Computed values

In2Ga4AlSb7 (Imm2), neutral H interstitial, 28 atoms per supercell, pure elements as reference; DFT (PBEsol); formation energy 1.3 eV
Al2C (P63/mmc); DFT (r2SCAN); density of states within about 0.4 eV of the Fermi level 0.043 states/eV per atom
Rb2OsO2F4 (C2/m), S substitutional on O, on 1 of 8 sublattice sites; hybrid DFT (HSE06); calculated widest gap near the Fermi level 2.496 eV; calculated gap between filled and empty levels 2.496 eV
AmOCl (americium(III) oxychloride) (P4/nmm), (100) facet, 9.9 Å thick film; DFT (PBEsol); magnetic moment 2.0 μB per atom
Co2In3 (P-3m1), Zn substitutional on Co, on 1 of 12 sublattice sites; DFT (PBEsol); substitution energy -0.2 eV
Mg4IrCu2 (R-3m), (0001) surface, 14.1 Å film; DFT (r2SCAN); work function 3.4 eV
Mn2Bi3 (R-3c); hybrid DFT (HSE06) (remark: doubtful: it includes the strain energy of another functional's geometry); formation energy 0.1 eV per atom
CsTlK2S2 (Pmn21); SCAN (remark: doubtful: the cell and its end members may not have kept one structure); energy of mixing from CsKS and TlKS in the Pnma structure 5.761 meV/atom
ScHf3Pt2 (Pmc21), (110) facet, 7.9 Å thick film; DFT (PBEsol); surface energy 2.1 J/m²
InSb, (110) film, about 8 Å thick, with N for the outermost Sb; SCAN+rVV10; work function 4.5 eV
SnSi5 (P3m1), Al substitutional on Si (site 1 of 10), on 1 of 30 sublattice sites; DFT (r2SCAN); lattice constant a 3.945 Å; lattice constant c 19.90 Å; mean distance from the doped site to its 4 nearest neighbours 2.569 Å; change in volume per atom 0.290 %
Rh3InGaS2 (R-3m); DFT (PBEsol) (remark: doubtful: the cell and its end members may not have kept one structure); energy of mixing from Rh3In2S2 and Rh3Ga2S2 in the R-3m structure 5.862 meV/atom
orthorhombic copper cadmium germanium sulfide, Br substitutional on S (site 2 of 3), on 1 of 16 sublattice sites; DD-r²SCANH; calculated widest gap near the Fermi level 0.947 eV; calculated gap between filled and empty levels 0.947 eV; net spin moment of the cell 0.999 μB; largest spin moment on one atom 0.241 μB; vs experiment: undoped Cu2CdGeS4 (orthorhombic wurtzite-like, Pmn21): band gap 2.05 eV (quoted from earlier experiment)
RbFeSe2 (C2/c), neutral Fe vacancy, 32-atom cell; DFT (r2SCAN); net spin moment of the cell 2 μB; largest spin moment on one atom 3.435 μB
Ba2CdB2O6 (C2/m), (100) facet, 8.5 Å thick film; r²SCAN+D3(BJ)+SOC; electron affinity 1.1 eV
Cs4RhO4 (I4/m), N substitutional on O, on 1 of 16 sublattice sites; hybrid DFT (HSE06) (remark: not the ground state); substitution energy 4.1 eV